Calculated properties

1. Hf₂Ti₃VN₆ (space group Cm, no. 8), [001] axis strained uniaxially by +1%: GGA-PBEsol mean density of states in a window of roughly ±0.4 eV centred on E_F 0.405 states/eV per atom, strain energy per atom 1.278 meV/atom, uniaxial normal stress (compression negative) 4.185 GPa
2. In₂GaAlP₄ (space group Cm, no. 8): GGA-PBEsol computed minimum direct energy gap 1.168 eV
3. SnSiP2 (space group P3m1): PET-OMat-S (machine-learned potential) lowest optical phonon frequency at Γ (imaginary shown as negative) 63.96 1/cm
4. WMoSeSTe₂ (space group P3m1, no. 156): HSE06@PBE computed VBM–CBM gap 0.7 eV
5. Hf₂ZrTiN₄ (space group P2/m, no. 10), -1% (001) biaxial strain: PET-OMat-S (machine-learned potential) average volume per atom 11 Å³/atom
6. BaSrZr₂O₆ (space group P4/mmm, no. 123): SevenNet-l3i5 (machine-learned potential) average volume per atom 15 Å³/atom
7. NbTaRuCo₅ (space group Pmm2, no. 25), at a pressure of 7.5 GPa: r²SCAN unit-cell parameter a 3.612 Å, lattice parameter b 3.627 Å, c-axis length 7.253 Å, ρ 11.70 g/cm3, average nearest-neighbor distance ⟨d_NN⟩ 2.531 Å, shortest Nb–X distance (X in the first shell) 2.526 Å
8. In₃Te₄ (space group R3̄m, no. 166), +2.4% (0001) biaxial strain: PBE+D3(BJ) unit-cell parameter a 4.388 Å, c-axis length 38.76 Å, ρ 6.589 g/cm3, average nearest-neighbor distance ⟨d_NN⟩ 2.977 Å, shortest In–X distance (X in the first shell) 2.915 Å, d_max from In to its first coordination shell 3.214 Å; vs expt.: unstrained In3Te4 (hR7, R-3m): a = 4.27, c = 40.9 Å
9. Cu2Ta2P3Cl3 (space group Amm2): GGA-PBEsol mean density of states in a window of roughly ±0.2 eV centred on E_F 0.444 states/eV per atom
10. cubic PbZrO₃ (space group Pm3̄m, no. 221): GGA-PBEsol electron effective mass m* 0.27 m_0
11. Hf2Ti2C3N (space group R3m): PET-MAD-S 1.6 (machine-learned potential) (remark: without LO-TO splitting) top zone-centre optical mode 698 1/cm
12. Hf2Rh (space group I4/mcm), +2% biaxial strain in the (100) plane, other dimensions held: PET-OMAD-S (machine-learned potential) strain energy per atom 11.44 meV/atom, average in-plane normal stress (+ tensile, − compressive) 4.735 GPa
13. LaAg (space group Pm-3m): GGA-PBE computed VBM–CBM gap 0.0 eV; vs expt.: band gap = 0 eV (a metal, no gap)
14. antiperovskite K₃OCl: DFT-LDA computed VBM–CBM gap 0.9 eV
15. Y₂SiGeO₇ (space group Cm, no. 8), ε = -3% along [010], all other strain components zero: HSEsol computed VBM–CBM gap 6.2 eV
16. Cu₂GaAlTe₄ (space group I4̄, no. 82): PET-OMat-S+D3(BJ) (machine-learned potential) lowest optical phonon frequency at Γ (imaginary shown as negative) 49.75 1/cm
17. BaLa₂TiO₆ (space group R32, no. 155), at a pressure of 8 GPa: GGA-PBE (remark: doubtful) shortest Ba–X distance (X in the first shell) 2.448 Å, d_max from Ba to its first coordination shell 2.448 Å
18. Zn₂SSe (space group Pmn2₁, no. 31): GGA-PBE computed minimum direct energy gap 1.421 eV
19. SnGe₂SiO₈ (space group Imm2, no. 44), at a pressure of 8 GPa: r²SCAN d_max from Si to its first coordination shell 1.832 Å, relative volume change -2.978 %
20. TiNbRu₂ (space group P4/mmm, no. 123), +2% (001) biaxial strain, out-of-plane dimension fixed: revTPSS mean density of states in a window of roughly ±0.2 eV centred on E_F 0.891 states/eV per atom, mean Fermi velocity ⟨v_F⟩ 3.380 10⁵ m/s
21. Mo2Ta2TiSe10 (space group P3m1): rev-vdW-DF2 ρ 7.324 g/cm3, average nearest-neighbor distance ⟨d_NN⟩ 2.575 Å, unit-cell parameter a 3.417 Å, c-axis length 31.20 Å, ⟨d⟩ from the Mo site to its 6 NNs 2.571 Å
22. SbTaO₄ (space group Cmmm, no. 65): TPSS computed VBM–CBM gap 1.0 eV; vs expt.: SbTaO4 (Pna21): band gap = 3.7 eV (powder, diffuse reflectance)
23. TaNbC (space group P3̄m1, no. 164), +1.5% (112̄0) biaxial strain: GGA-PBE unit-cell parameter a 3.160 Å, c-axis length 10.09 Å, ρ 11.01 g/cm3, average nearest-neighbor distance ⟨d_NN⟩ 2.196 Å, shortest C–X distance (X in the first shell) 2.193 Å, d_max from C to its first coordination shell 2.233 Å
24. 2H-InAs: PBE0 computed minimum direct energy gap 1.216 eV; vs expt.: InAs (wurtzite, P63mc): band gap = 0.48 eV (nanostructure, 10 K, polarized photocurrent spectroscopy)
25. Cd5ZnS5Se (space group P2), +3% uniaxial strain along [001], other dimensions held: HSE06@PBE computed VBM–CBM gap 1.8 eV
26. Ti2Nb3CrN6 (space group P3m1): LAK net magnetic moment μ 0.2 Bohr magnetons per atom
27. B2 AgMg (space group Pm-3m): vdW-DF-C09 average volume per atom 18 Å³/atom; vs expt.: volume = 17.64 Å³/atom (diffraction)
28. CaSbCl (space group Fmmm, no. 69): DFT-LDA lowest optical phonon frequency at Γ (imaginary shown as negative) 61.32 1/cm
29. GaAlNAs (space group P6̄m2, no. 187): GGA-PBE average volume per atom 17 Å³/atom
30. ScInN₂ (space group R3̄m, no. 166), +2% (101̄0) biaxial strain: PET-OMAD-S+D3(BJ) (machine-learned potential) (remark: without LO-TO splitting) top zone-centre optical mode 572 1/cm
31. WS₂ (space group P3̄m1, no. 164): PBE+D3(BJ) average volume per atom 17 Å³/atom; vs expt.: WS2 (R3m): volume = 17.74 Å³/atom (diffraction)
32. HfMoS₄ (space group P4̄m2, no. 115): GGA-PBEsol (remark: doubtful) net magnetic moment μ 0.3 Bohr magnetons per atom